Cu1 Si4 Zn1 Zr2 (P-4m2, tetragonal) by GGA-PBE (remark: doubtful: it includes the strain energy of another functional's geometry) -> enthalpy of formation -0.52 eV per atom
ordered Sn0.25Ge0.25Si0.5O2 (Imm2, orthorhombic), under biaxial strain of +1% in the (010) plane by GGA-PBEsol -> effective mass of electrons 0.29 mₑ
Ge2TeSe, sheet, +2% uniaxial strain along a shortest lattice vector by HSE06@PBE (remark: doubtful) -> conduction band minimum below the vacuum level 3.50 eV
ordered Sc0.4In0.4Al0.2N (Cm, monoclinic) by PET-OMat-S+D3(BJ) (machine-learned potential) -> V/N 11.2 A^3/atom
Au1 Ga1 S2 (P3m1, trigonal), with the lattice vectors of AuInS2 by GGA-PBE -> calculated band gap 0.00 eV
antiperovskite La3InN (Pm-3m, cubic) by PET-OMat-S (machine-learned potential) -> bulk modulus B0 64 GPa
HfZr (P-3m1) by r²SCAN (remark: doubtful: it includes the strain energy of another functional's geometry) -> enthalpy of formation 0.01 eV per atom
cubic lanthanum aluminate (Pm-3m, cubic) by revPBE+D3(BJ) -> calculated band gap 3.39 eV [lab value: LaAlO3 (perovskite, R-3c): band gap = 5.6 eV]
Cu1 O4 Sn3 (P4mm, tetragonal) by PBE+D3(BJ) -> mass density 6.132 g/cm^3, average nearest-neighbor distance ⟨dNN⟩ 2.135 angstrom, a-axis lattice constant 3.845 angstrom, c 8.862 angstrom, average of the 4 shortest interatomic distances from the Cu site 1.955 angstrom
Nb1 O6 Sr2 Ti1 (P4/mmm, tetragonal), under biaxial strain of -1% in the (001) plane by GGA-PBEsol -> D(E) averaged from about 0.2 eV below to about 0.2 eV above EF 0.203 states/eV per atom, energy difference ΔE with respect to the unstrained lattice 3.275 meV per atom, mean in-plane stress σ∥ (positive = tensile) -4.296 GPa
ordered In0.8Al0.2Sb (R3m, rhombohedral) by PET-MAD-S 1.6+D3(BJ) (machine-learned potential) (remark: without LO-TO splitting) -> highest-frequency Γ mode without LO–TO splitting 313 1/cm
Be2 Nb1 Si2 Y1 (P-3m1, trigonal) by GGA-PBE -> V/N 15.0 A^3/atom
Li3As (lithium arsenide) (P63/mmc, hexagonal), with the lattice vectors of Li3Sb by PET-OMAD-S (machine-learned potential) -> G_Hill 14.17 GPa, isotropic Young's modulus in the Voigt–Reuss–Hill (VRH) scheme 32.23 GPa, elastic stiffness c11 37.42 GPa, elastic stiffness c12 9.54 GPa, elastic stiffness c13 -0.52 GPa, elastic stiffness c33 41.66 GPa
chalcopyrite zinc germanium phosphide (I-42d, tetragonal), under biaxial strain of -2% in the (001) plane by GGA-PBE -> V/N 20.1 A^3/atom [lab value: unstrained ZnGeP2 (I-42d): volume = 20.05 Å³/atom (diffraction)]
B2NP (Cm) by HSE -> calculated band gap 0.00 eV
rutile tin dioxide (P42/mnm, tetragonal), under biaxial strain of -1.2% in the (110) plane by rigid-ion Morse (force field) -> frequency of the lowest Γ-point optical mode (negative values denote imaginary frequencies) 161.5 1/cm
TiSi3O8 (P-4m2) by r²SCAN (remark: doubtful) -> direction-averaged hole mass mh (harmonic mean) 1.557 mₑ
S2 Se1 Zn3 (I-4m2, tetragonal), under biaxial strain of -1.5% in the (001) plane by GGA-PBEsol -> frequency of the lowest Γ-point optical mode (negative values denote imaginary frequencies) 69.37 1/cm
ordered CuGa0.5Al0.5O2 (P-3m1, trigonal), (0001)-plane biaxial strain: +3%, cell clamped out of plane by GGA-PBE (remark: without LO-TO splitting) -> highest-frequency Γ mode without LO–TO splitting 709 1/cm
In3Li5O4 (C2/m) by r²SCAN (remark: doubtful: it includes the strain energy of another functional's geometry) -> enthalpy of formation -1.31 eV per atom
NbO2 (I41/amd) by r²SCAN -> enthalpy of formation -2.78 eV per atom [lab value: NbO2 (I41/a): formation enthalpy = -795.7 kJ/mol (298 K)]
FeSn2 (I4/mcm), spins alternating (001) planes by WC -> D(E) averaged from about 0.4 eV below to about 0.4 eV above EF 1.134 states/eV per atom, maximum atom-resolved spin moment 0.000 Bohr magnetons [lab value: FeSn2 (C16 (CuAl2 type), I4/mcm): ordered moment = 1.64 μB (for Fe, 5 K)]
beta-manganese monoboride by GGA-PBEsol -> a-axis lattice constant 5.380 angstrom, b lattice parameter 2.971 angstrom, c 4.077 angstrom, mass density 6.703 g/cm^3, average nearest-neighbor distance ⟨dNN⟩ 1.974 angstrom [lab value: a = 5.539, b = 2.962, c = 4.127 Å (single crystal, 295 K, single-crystal X-ray diffraction, on the paper's own axes), density = 6.2 g/cm³ (288 K)]
N5 Nb2 Ta1 Zr2 (R3m, rhombohedral) by r²SCAN (remark: doubtful: it includes the strain energy of another functional's geometry) -> enthalpy of formation -1.40 eV per atom
Al3As2Sb (P3m1) by r²SCAN -> direction-averaged hole mass mh (harmonic mean) 0.300 mₑ
Al1 Ga2 P3 (Imm2, orthorhombic), at a pressure of 8 GPa by GGA-PBEsol -> bulk modulus B0 118 GPa
Ni2 Ta1 (I4/mmm, tetragonal), at a pressure of 6 GPa by GGA-PBE -> (ρλ)_ab 12.26 10⁻¹⁶ Ω m², ρλ product along [001] 15.14 10⁻¹⁶ Ω m²
ordered LiTa0.5Nb0.5S3 (R3, rhombohedral) by GGA-PBE -> direction-averaged hole mass mh (harmonic mean) 0.782 mₑ
Co3Ni3Sn4TeS3 (Cm), -0.8% uniaxial strain along [010] by GGA-PBEsol -> V/N 15.9 A^3/atom
ordered W0.75Mo0.25C (Amm2, orthorhombic), uniaxial strain ε = +2.25% along [100] by GGA-PBE -> distance from tungsten to the furthest atom in its first coordination sphere 2.220 angstrom, mean transverse normal strain -0.468 %
GeSi3 (P3m1), +2% biaxial strain in the (10-10) plane by PET-OMat-S (machine-learned potential) -> frequency of the lowest Γ-point optical mode (negative values denote imaginary frequencies) 94.93 1/cm
Hf2 Nb3 (Fmmm, orthorhombic), under biaxial strain of +1.5% in the (100) plane by LDA -> calculated band gap 0.00 eV